Computed values

BrHg₂P, nanosheet; PET-OMAD-S (machine-learned potential); lowest ω_opt(Γ) (< 0 if imaginary) 22.50 cm^-1
orthorhombic titanium monosilicide (TiSi) in No. 65, +3% (001) biaxial strain, out-of-plane dimension fixed; DFT (LDA); electronic DOS in a window of about ±0.2 eV centered on the Fermi energy 0.572 states/eV per atom; E(ε) − E(0) 23.10 meV atom⁻¹; mean in-plane stress σ∥ (positive = tensile) 8.397 GPa
trigonal zinc silicon nitride (ZnSiN₂) in No. 156; MACE-MPA-0 (machine-learned potential); Voigt–Reuss–Hill shear modulus 87.13 GPa; VRH Young's modulus 222.3 GPa; stiffness matrix element C11 289.1 GPa; stiffness matrix element C12 105.1 GPa; stiffness matrix element C13 76.15 GPa; stiffness matrix element C33 401.6 GPa
cubic germanium monosulfide (GeS) in No. 216; vdW-DF-C09; average volume per atom 27.9 A^3/atom; vs experimental value: GeS (Pnma): volume = 20.48 Å³/atom (diffraction)
trigonal N₈VW₇ in No. 156; SevenNet-0 (machine-learned potential); lowest ω_opt(Γ) (< 0 if imaginary) 38.50 cm^-1
copper(I) bromide (CuBr), nanosheet, using the CuI cell parameters; DFT-PBE; me* 0.43 m_e
rhombohedral BiGe₂SbTe₅ in No. 160; SevenNet-l3i5 (machine-learned potential) (remark: doubtful: it includes the strain energy of another functional's geometry); heat of formation -0.13 eV atom⁻¹
rhombohedral ordered Ge₀.₁₂₅Si₀.₈₇₅ in No. 160, +1.6% biaxial strain parallel to (0001); Tersoff (force field); average volume per atom 20.8 A^3/atom
rhombohedral B₂GaIn₂P₅ in No. 160; DFT-r2SCAN; average volume per atom 18.8 A^3/atom
tetragonal CNNbW in No. 123; DFT-PBE (remark: doubtful); average electron speed at the Fermi level 6.076 10⁵ m/s
orthorhombic BN₃ScY in No. 44; DFT-PBE (remark: doubtful: it includes the strain energy of another functional's geometry); heat of formation -0.77 eV atom⁻¹
NbTaW2 in P4/mmm; PW91; average volume per atom 17.0 A^3/atom
cubic cadmium fluoride, at 12 GPa; PBE+D3; hole effective mass mh* harmonically averaged over directions 2.721 m_e
MgAl4HfN6 in Cm; PET-OMAD-S (machine-learned potential); Voigt–Reuss–Hill shear modulus 86.44 GPa; VRH Young's modulus 222.2 GPa; Poisson's ratio (Hill) 0.285; polycrystalline longitudinal sound velocity 7.761 km s⁻¹; aggregate shear-wave velocity VS 4.254 km s⁻¹; ΘD (elastic) 626.7 K
rhombohedral BiCu in No. 166, using the CuIn cell parameters; revPBE; electronic DOS in a window of about ±0.2 eV centered on the Fermi energy 0.324 states/eV per atom; average electron speed at the Fermi level 13.30 10⁵ m/s
Bi2IBr in Cm; HSE06@PBE; theoretical min. direct gap 0.832 eV; vs experimental value: BiBr0.5I0.5 (alloy, C2/m): band gap = 0.1 eV (77 K, laser ARPES on cleaved)
CdAl2O4 in I-4, at 4 GPa; DFT-PBEsol; a-axis length 4.789 Å; lattice parameter c 7.842 Å; crystallographic density Dx 4.253 g/cm3; mean NN distance 1.814 Å
rhombohedral C₄HfTa₂W in No. 160; WC; theoretical energy gap 0.00 eV
orthorhombic Mo₃NbO₈ in No. 21; SevenNet-l3i5 (machine-learned potential); bulk modulus B 140 GPa
monoclinic As₂GeOSi in No. 9; SevenNet-l3i5 (machine-learned potential); heat of formation -0.51 eV atom⁻¹
Co4Al3Fe in P4/mmm, +2% biaxial strain in the (100) plane; DFT (LDA); electronic DOS in a window of about ±0.2 eV centered on the Fermi energy 0.393 states/eV per atom; spin polarization P close to the Fermi level 36.04 %; largest on-site spin moment 2.836 Bohr magnetons
trigonal CNTaV in No. 156, +4.5% biaxial strain parallel to (101̄0); DFT-PBEsol; lattice parameter c 5.734 Å; crystallographic density Dx 10.16 g/cm3; mean NN distance 2.138 Å; minimum distance from N to its nearest neighbors 2.122 Å; largest N–ligand distance in the first coordination shell 2.264 Å; lattice strain Δd/d0 of the (101̄0) planes -2.550 %
orthorhombic hafnium germanate (HfGeO₄) in No. 31; CHGNet 0.3.0 (machine-learned potential) (remark: without LO-TO splitting); highest optical phonon frequency at Γ 758 cm^-1
MgZnO2 in Pmn21; MACE-MPA-0 (machine-learned potential); ΔE vs. P3m1 order -0.266 meV atom⁻¹